{"compound": "MgGdPtGe₂", "space_group": "#119", "method": "DFT-PBEsol", "softest optical mode frequency at q = 0 (negative if unstable) [cm^-1]": 77.53}
{"compound": "NbRhCo₂", "space_group": "#123", "method": "DFT-PBEsol", "formation enthalpy [eV atom⁻¹]": -0.3}
{"compound": "YInSe₃", "space_group": "#161", "method": "r2SCAN+D3(BJ)", "one-third of the trace of the high-frequency dielectric tensor": 8.357, "mean long-wavelength refractive index": 2.891}
{"compound": "Cu2Si2S3O3", "space_group": "Pmm2", "method": "rVV10", "mean nearest-neighbour distance of S [angstrom]": 2.140}
{"compound": "AgCu₂Al", "space_group": "#139", "method": "DFT-HSE06", "V/N [Å^3/atom]": 14}
{"compound": "MgCuP", "space_group": "#186", "method": "RPA@r2SCAN", "formation enthalpy [eV atom⁻¹]": -0.5}
{"compound": "ScYTa₂O₈", "space_group": "#3", "method": "MACE-MPA-0+D3(BJ) (machine-learned potential)", "Hill-averaged shear modulus G_H [GPa]": 35.12, "Young's modulus (Voigt–Reuss–Hill average) [GPa]": 96.83, "Poisson's ratio (Hill)": 0.379, "polycrystalline longitudinal elastic wave velocity v_l [km s⁻¹]": 5.069, "v_t (polycrystal) [km s⁻¹]": 2.239, "Debye temperature (elastic) [K]": 325.8}
{"compound": "SrMgZnAl", "space_group": "#216", "system": "pressurized to 1.5 GPa", "method": "DFT-HSE06", "remark": "without LO-TO splitting", "maximum zone-center phonon frequency (no LO-TO splitting) [cm^-1]": 228}
{"compound": "Rb2PdH6", "space_group": "Fm-3m", "system": "-1.6% uniaxial strain along [110]", "method": "PET-OMat-S+D3(BJ) (machine-learned potential)", "energy relative to the unstrained structure [meV/atom]": 0.248, "uniaxial stress σ (positive in tension) [GPa]": -0.307}
{"compound": "CsYTl2I6", "space_group": "R3", "method": "DFT-r2SCAN", "formation enthalpy [eV atom⁻¹]": -1.5}
{"compound": "V₂AgGa", "space_group": "#123", "method": "DFT-HSE06", "remark": "doubtful: it includes the strain energy of another functional's geometry", "formation enthalpy [eV atom⁻¹]": 0.1}
{"compound": "Bi₃AsTe₆", "space_group": "#160", "method": "GFN1-xTB (tight binding)", "remark": "without LO-TO splitting", "maximum zone-center phonon frequency (no LO-TO splitting) [cm^-1]": 214}
{"compound": "ordered Mg₀.₂₅Zn₀.₇₅S", "space_group": "#156", "method": "DFT (LDA)", "formation enthalpy [eV atom⁻¹]": -1.0}
{"compound": "ordered AgAl₀.₅In₀.₅Se₀.₅S₁.₅", "space_group": "#1", "method": "DFT-HSE06", "formation enthalpy [eV atom⁻¹]": -0.7}
{"compound": "Li₄TiSnO₆", "space_group": "#12", "method": "SevenNet-0 (machine-learned potential)", "K_0 [GPa]": 109}
{"compound": "ordered CuGaSe₁.₅S₀.₅", "space_group": "#5", "system": "pressurized to 4 GPa", "method": "B1WC", "calculated E_g [eV]": 1.7, "lab value": "CuGaSe1.5S0.5 (alloy, I-42d) at ambient pressure: band gap = 1.87 eV (experimental value quoted from Samanta)"}